Calculated properties

TiVGe (space group No. 139), (001) slab, t_film = 6.9 Å / optB88-vdW (remark: doubtful: it includes the strain energy of another functional's geometry) / E_surf 1.71 J/m^2
TaMoTe4 (space group No. 31) / r2SCAN+D3(BJ) / E_f -0.36 eV per atom
Zr2Ni3CuGa2 (space group No. 156), (11-20) slab, t_film = 8.2 Å / GGA-PBEsol / near-Fermi-level density of states (DOS, window half-width ≈ 0.2 eV) 0.728 states/eV per atom
half-Heusler NiMnSb, (110) slab, t_film = 10.3 Å / DFT-LDA / near-Fermi-level density of states (DOS, window half-width ≈ 0.2 eV) 0.381 states/eV per atom / spin polarization near E_F 46.43 % / largest single-site spin moment (m_max) 3.907 Bohr magnetons
Ir2In3 (space group No. 164), (0001) slab, t_film = 16.5 Å / r2SCAN+SOC / near-Fermi-level density of states (DOS, window half-width ≈ 0.2 eV) 0.518 states/eV per atom
Sc2RuPd (space group No. 123) / DFT-LDA (remark: doubtful) / near-Fermi-level density of states (DOS, window half-width ≈ 0.4 eV) 0.353 states/eV per atom
Sr2CoReO6 (space group No. 14), (010) slab, t_film = 11.0 Å / r²SCAN (remark: not the ground state; doubtful) / magnetic moment per atom 0.20 μ_B/atom
NaLiV2Se4 (space group C2/m) / HSE / ρ_calc 5.289 g/cm³ / average distance from each atom to its closest neighbor 2.564 Å / mean nearest-neighbour (NN) distance of selenium for a coordination number of 3 2.490 Å
Mo6GaSi (space group No. 200), Nb atom occupying a Mo lattice site, on 1 of 24 sublattice sites / r²SCAN / near-Fermi-level density of states (DOS, window half-width ≈ 0.4 eV) 0.439 states/eV per atom
YAlGe (space group No. 139) / r2SCAN+SOC / near-Fermi-level density of states (DOS, window half-width ≈ 0.4 eV) 0.392 states/eV per atom
V3Cr2Al2 (space group No. 166), neutral missing Cr atom, supercell of 28 atoms / GGA-PBEsol / average outward displacement of the defect's nearest neighbors -0.057 Å / largest host-atom relaxation distance 0.229 Å
chalcopyrite CuGaTe2, Zn atom occupying a Ga lattice site, on 1 of 8 sublattice sites / HSE / calculated largest energy gap near the Fermi level 1.324 eV / calculated energy gap between occupied and unoccupied states 0.000 eV [experiment: undoped CuGaTe2 (I-42d): band gap 1.24 eV (at about 300 K)]
TaSnSSe3, Bi atom occupying a Se lattice site (next to 1 Sn and 2 Ta) in a sheet, doped with 8.33% bismuth / GGA-PBEsol / near-Fermi-level density of states (DOS, window half-width ≈ 0.4 eV) 0.287 states/eV per atom
Au7Zn (space group Fm-3m), Ag substituting for Zn, 1 in 4 / HSE / substitution energy E_sub 0.41 eV
Cd3Hg2Zn2S7 (space group Cm), Bi substituting for Hg (site 1 of 2), 1 in 6 / vdW-DF3-opt2 / calculated largest energy gap near the Fermi level 0.541 eV / calculated energy gap between occupied and unoccupied states 0.000 eV
CaGe3S4 (space group No. 6) / r2SCAN+rVV10 (remark: doubtful: this method may have relaxed the cell to another structure than the given one) / calculated largest energy gap near the Fermi level 0.865 eV / calculated energy gap between occupied and unoccupied states 0.865 eV
W2Se3Te (space group No. 25), vanadium atom occupying a W lattice site (site 1 of 4), on 1 of 8 sublattice sites / r²SCAN / calculated largest energy gap near the Fermi level 0.802 eV / calculated energy gap between occupied and unoccupied states 0.000 eV
Y2MnGa3 (space group No. 194), (10-10) slab, t_film = 9.5 Å / GGA-PBEsol / near-Fermi-level density of states (DOS, window half-width ≈ 0.2 eV) 0.763 states/eV per atom / spin polarization near E_F -15.74 % / largest single-site spin moment (m_max) 2.970 Bohr magnetons
ZnSb2 (space group No. 14), (001) slab, t_film = 8.6 Å / vdW-DF2 / calculated minimum vertical band gap 0.651 eV
ZrPtGa2 (space group Pnma) / GGA-PBEsol / lowest zone-center optical phonon frequency (negative if imaginary) 60.50 1/cm
Ta3Nb4N7 (space group I4/mmm), Bi substituting for Nb (site 1 of 2), 12.5% Bi / r²SCAN / near-Fermi-level density of states (DOS, window half-width ≈ 0.4 eV) 0.397 states/eV per atom
Cd2Mn3O8 (space group No. 12), (110) slab, t_film = 10.0 Å / HISS (remark: not the ground state) / calculated bandgap energy 3.35 eV
TiNbMo2 (space group No. 216), neutral antisite Ti on the Mo sublattice (next to 4 Mo and 4 Ti), supercell of 32 atoms / DFT-LDA / near-Fermi-level density of states (DOS, window half-width ≈ 0.4 eV) 1.191 states/eV per atom
ScNiC2, thin (100)-oriented layer, roughly 8 Å in thickness, outermost Ni sites occupied by Cu / HISS / near-Fermi-level density of states (DOS, window half-width ≈ 0.2 eV) 0.248 states/eV per atom / spin polarization near E_F 2.50 % / largest single-site spin moment (m_max) 0.133 Bohr magnetons
La5CoAu2 (space group Pbam) / r²SCAN / cell length a 9.036 Å / b-axis lattice constant 12.84 Å / c-axis lattice parameter 4.012 Å / ρ_calc 8.190 g/cm³ / average distance from each atom to its closest neighbor 2.895 Å / minimum distance between any two atoms 2.643 Å
SrTiF6 (space group No. 166) / DD-RSH-CAM / calculated bandgap energy 10.85 eV
In6GaSb7 (space group C2/m), Zn substituting for In (site 1 of 3), 1 in 18 / r²SCAN / near-Fermi-level density of states (DOS, window half-width ≈ 0.4 eV) 0.545 states/eV per atom
WMoS3Se (space group No. 2), Sb atom occupying a Mo lattice site, on 1 of 4 sublattice sites / DFT-LDA (remark: doubtful) / total spin moment m_s of the cell 0.000 Bohr magnetons / largest single-site spin moment (m_max) 0.000 Bohr magnetons
V2CGe (space group P63/mmc), (11-20) surface, 4.5 Å film / HSEsol / near-Fermi-level density of states (DOS, window half-width ≈ 0.2 eV) 0.414 states/eV per atom
BaCa7Pb16 (space group No. 6) / GGA-PBEsol / E_f -0.38 eV per atom
Cs2WSBr5 (space group I4mm), N substituting for S, 1 in 4 / r²SCAN (remark: doubtful: the average over energy may be far from the value at the Fermi level itself, and can even change the other way) / near-Fermi-level density of states (DOS, window half-width ≈ 0.4 eV) 0.311 states/eV per atom
Pb3O4 (space group Pbam) / rev-vdW-DF2 / calculated largest energy gap near the Fermi level 1.041 eV / calculated energy gap between occupied and unoccupied states 1.041 eV [experiment: Pb3O4 (red lead, P42/mbc): band gap 2.14 eV]